1. CrO3 [Ama2]: an optimally tuned hybrid computed VBM–CBM gap 3.82 eV; vs expt.: optical gap = 2.0 eV
2. Be₂Na₂AsP [Pmmn]: r2SCAN meta-GGA computed VBM–CBM gap 1.64 eV
3. MoAsTe [R3̄m]: HSE06 hybrid DFT computed VBM–CBM gap 1.04 eV
4. Ga₂MgTe₄ [P4̄2m]: HSE06 hybrid DFT computed VBM–CBM gap 1.48 eV
5. delafossite AgLuO₂: G0W0 with spin-orbit coupling computed VBM–CBM gap 3.90 eV
6. calcium metagermanate wollastonite [P1̄]: DD-r2SCANH with spin-orbit coupling computed VBM–CBM gap 7.32 eV
7. ScNbO4 [Pnc2]: r2SCAN meta-GGA computed VBM–CBM gap 3.82 eV; vs expt.: ScNbO4 (monoclinic wolframite-type, P2/c): band gap = 4.8 eV (powder, UV-vis diffuse reflectance)
8. Mg₅Na₄Se₅Cl₄ [Pmmn]: HSE06 hybrid DFT computed VBM–CBM gap 2.83 eV
9. rubidium bromate (RbBrO₃) [R3m]: HSE06 hybrid DFT computed VBM–CBM gap 5.41 eV
10. Ir₄Na₃Sb₄ [I4̄3m]: DFT (PBE) computed VBM–CBM gap 0.00 eV
11. Ca₂LiSi₃ [Fmmm]: r2SCAN meta-GGA computed VBM–CBM gap 0.00 eV
12. Na₃SCl [P6₃mc]: HSE06 hybrid DFT computed VBM–CBM gap 3.48 eV